Calculated properties

At the GGA-PBE level, TiMo in C2/m (remark: doubtful: it includes the strain energy of another functional's geometry) shows an E_f of -0.03 eV atom⁻¹.
According to PET-MAD-S 1.6 (machine-learned potential), Cs2NaScF6 in P4/mmm has an E_f of -3.57 eV atom⁻¹.
At the LDA level, TiMoN2 in P3m1 (remark: doubtful: it includes the strain energy of another functional's geometry) shows an E_f of -1.39 eV atom⁻¹.
Measurements on Li3Bi (Fm-3m) find a formation enthalpy of -230 kJ/mol (298 K, thermochemical tables). At the GGA-PBE level, Li3Bi in P63/mmc shows an E_f of -0.54 eV atom⁻¹.
According to SevenNet-0+D3(BJ) (machine-learned potential), Mg2Cd2ZnHgO6 in Cm has an E_f of -1.52 eV atom⁻¹.
According to GGA-PBEsol, LaZnPt4 in Cmmm has an E_f of -0.81 eV atom⁻¹.
Experimentally, MgTe (wurtzite, P63mc) has a formation enthalpy of -209.3 kJ/mol (298 K). At the PET-OMat-S (machine-learned potential) level, MgTe in P63mc shows an E_f of -0.88 eV atom⁻¹.
According to GGA-PBE, PbZrSn2O8 in Cmm2 (remark: doubtful: it includes the strain energy of another functional's geometry) has an E_f of -1.74 eV atom⁻¹.